{"compound": "WTaRh3Al7", "space_group": "P312, no. 149", "method": "PET-OMAD-S (machine-learned potential)", "remark": "without LO-TO splitting", "highest Γ-point phonon frequency [cm^-1]": 379}
{"compound": "Y2GeSiO7", "space_group": "Cm, no. 8", "system": "+0.75% biaxial strain parallel to (010)", "method": "PBE", "remark": "doubtful", "directionally averaged hole effective mass (harmonic mean) [m_0]": 2.977}
{"compound": "Zr5CN4", "space_group": "R-3m, no. 166", "system": "under 6 GPa pressure", "method": "PBEsol", "a-axis lattice constant [Å]": 3.218, "c-axis length [Å]": 39.30, "theoretical density [g/cm^3]": 7.408, "⟨dNN⟩ [Å]": 2.265, "smallest first-neighbour distance of nitrogen [Å]": 2.259, "longest N–X distance (X = first-shell neighbor) [Å]": 2.301}
{"compound": "BaZrFe4P4", "space_group": "C2/m, no. 12", "method": "PBE", "volume per atom [A^3/atom]": 14.9}
{"compound": "Pb3NAs", "space_group": "Pnma, no. 62", "method": "PET-OMat-S (machine-learned potential)", "remark": "doubtful: it relaxed to a cell whose proportions differ from the given one's by over 8%", "incompressibility [GPa]": 54}
{"compound": "MnCrAl2", "space_group": "Fm-3m, no. 225", "method": "MACE-MPA-0 (machine-learned potential)", "aggregate compressional wave velocity VP [km s⁻¹]": 5.521, "shear sound speed (polycrystalline) [km s⁻¹]": 2.853, "Debye temperature from elastic constants [K]": 397.7}
{"compound": "cubic germanium monosulfide", "space_group": "Fm-3m, no. 225", "method": "PET-MAD-S 1.6 (machine-learned potential)", "aggregate compressional wave velocity VP [km s⁻¹]": 4.900, "shear sound speed (polycrystalline) [km s⁻¹]": 2.883, "Debye temperature from elastic constants [K]": 351.1}
{"compound": "NiCu", "space_group": "Amm2", "method": "LDA", "calculated energy gap [eV]": 0.00}
{"compound": "brucite MgH2O2", "system": "sheared by +2.25% between the [0001] and [1-100] axes", "method": "PBE+D3(BJ)", "calculated energy gap [eV]": 4.52}
{"compound": "ferric oxide", "space_group": "R-3c, no. 167", "method": "PBEsol", "volume per atom [A^3/atom]": 8.4, "observed": "Fe2O3 (C2/c): volume 10.07 Å³/atom (293 K, diffraction)"}
{"compound": "WVSe2Te2", "space_group": "P3m1, no. 156", "system": "constrained to the WMoSe2Te2 lattice", "method": "PBE", "magnetization M [Bohr magnetons per atom]": 0.15}
{"compound": "SrIr2", "space_group": "Fd-3m, no. 227", "system": "[111] axis strained uniaxially by -2.4%", "method": "PBE", "strain energy Es [meV/atom]": 5.870, "tension-positive uniaxial stress [GPa]": -4.011}
{"compound": "AgCu5I6", "space_group": "Pm, no. 6", "system": "[010] axis strained uniaxially by +1.5%", "method": "SevenNet-l3i5 (machine-learned potential)", "strain energy Es [meV/atom]": 0.655, "tension-positive uniaxial stress [GPa]": 0.478}
{"compound": "PbHgS2", "space_group": "R-3m, no. 166", "method": "r2SCAN", "volume per atom [A^3/atom]": 23.6}
{"compound": "PbFe2SnO6", "space_group": "R3", "system": "-1.6% uniaxial strain along [0001]", "method": "PBE+U", "maximum local spin moment [Bohr magnetons]": 4.113}
{"compound": "WMoGe2Si2", "space_group": "Amm2, no. 38", "system": "+3% biaxial strain parallel to (001)", "method": "r2SCAN", "longest Ge–X distance (X = first-shell neighbor) [Å]": 2.749, "lattice strain Δd/d0 of the (001) planes [%]": -1.015}